Simulation summary

| compound | symmetry | case | experiment | method | cell volume per atom [A^3/atom] |
|---|---|---|---|---|---|
| Sr2ZrPbO6 | I4/m | - | - | MACE-MPA-0 (machine-learned potential) | 15 |
| W3Mo2 | I4/mmm | - | - | GGA-PBEsol | 16 |
| α-cristobalite SiO2 | - | - | volume = 14.27 Å³/atom (diffraction) | GGA-PBE | 15 |
| D03 Cu3Al | - | - | - | LAK | 13 |
| HgSbNI2 | Amm2 | - | - | rev-vdW-DF2 | 33 |
| Al2SeS | P3m1 | P3m1 ordering, 33% unlike pairs | - | PBE+D3(BJ) | 23 |
| Na2H2OSe | Pm | - | - | LDA | 15 |
| AlTaO4 | Pc | - | AlTaO4 (C2/m): volume = 11.73 Å³/atom (diffraction) | LDA | 9 |